First-principles data

crystal; space group; system; method; remark; result; experimental value
AuF7Zn; Imma; -; r²SCAN+rVV10; -; "mass per unit volume 5.14 g/cm^3; E_hull (compound itself excluded from the hull) 23 meV atom⁻¹; cohesive energy per atom 2.80 eV per atom"; -
Nd3Pt3Y4; P6_3mc; -; r²SCAN; 4f moments left out; net spin moment 0.25 μ_B/atom; -
I3TaTe; C2/c; (1 3 -1) slab; r²SCAN; -; surface energy γ 0.06 J/m2; -
In4O9Sc2; P-3c1; -; r²SCAN; -; "shear modulus μ 73 GPa; elastic modulus (E) 192 GPa"; -
BaCuAl; P213; (201) surface; r²SCAN; -; surface energy γ 0.77 J/m2; -
In2La4Se7; P2_1/m; -; r²SCAN+rVV10; -; atomic volume 31.6 A^3/atom; -
SbZr2; I4/mmm; -; r²SCAN; -; "shear modulus μ 36 GPa; elastic modulus (E) 98 GPa"; -
HO3PSn; C2/m; -; r²SCAN; -; atomic volume 16.5 A^3/atom; HO3PSn (Cc): volume 14.62 Å³/atom (295 K, diffraction)
As2MgNi4; P4_2/mnm; -; r²SCAN; -; net spin moment 0.00 μ_B/atom; -
B2Ru; R-3m; -; r²SCAN; -; formation energy from the elements -0.23 eV per atom; -
N5Sc4Ti; I4/mmm; -; r²SCAN; -; bulk modulus K 226 GPa; -
CePd6Rh; P4/mmm; -; r²SCAN; -; formation energy from the elements -0.39 eV per atom; -
SrBe4O5; C2; (001) surface; the study of adsorption in HSE06+D4 (starting from r²SCAN's structures); -; HSE06+D4 adsorption energy of fluorine 1.86 eV; -
AgS24Sc23Se24; P1; -; HSE06; -; calculated band gap Eg 0.38 eV; -
Cd2Mn3O8; C2/m; -; r²SCAN+U; -; formation energy from the elements -1.76 eV per atom; -
ordered GeSe0.5S0.5; P-6; -; HSE06; -; net spin moment 0.00 μ_B/atom; -
Cu3GeNb3O11; R-3c; -; r²SCAN+U; -; net spin moment 0.00 μ_B/atom; -
Ba7N32Si21; Pm; -; r²SCAN; -; formation energy from the elements -1.32 eV per atom; -
I18Mg3Sn4Zr; P3; In replacing Sn (In_Sn); r²SCAN+rVV10, against HSE06's band edges; relaxed again to a c axis 9% shorter than its try's; "acceptor ionisation energy (EA − EV) 1.15 eV; deepest defect energy level (above the VBM or below the CBM, whichever is closer) 0.85 eV"; -
AlAs12In14Sb3; I-4; (1 1 0) slab; r²SCAN; -; surface energy γ 0.67 J/m2; -
O2W; Pbcn; (2 2 1) slab; r²SCAN+U; -; surface energy γ 1.54 J/m2; -
InSb; P-3m1; -; r²SCAN+rVV10; -; "mass per unit volume 5.61 g/cm^3; cohesive energy per atom 2.87 eV per atom; electronic density of states at the Fermi level N(EF) 0.031 per eV per atom"; "InSb (cubic, F-43m): density 5.775 g/cm³ (300 K); InSb (zincblende, F-43m): cohesive energy 128 kcal/mol"
Co3Sc2Si3Zr; Pnma; -; r²SCAN; -; net spin moment 0.00 μ_B/atom; -
C6Ta4W3; R3; -; r²SCAN; -; atomic volume 11.3 A^3/atom; -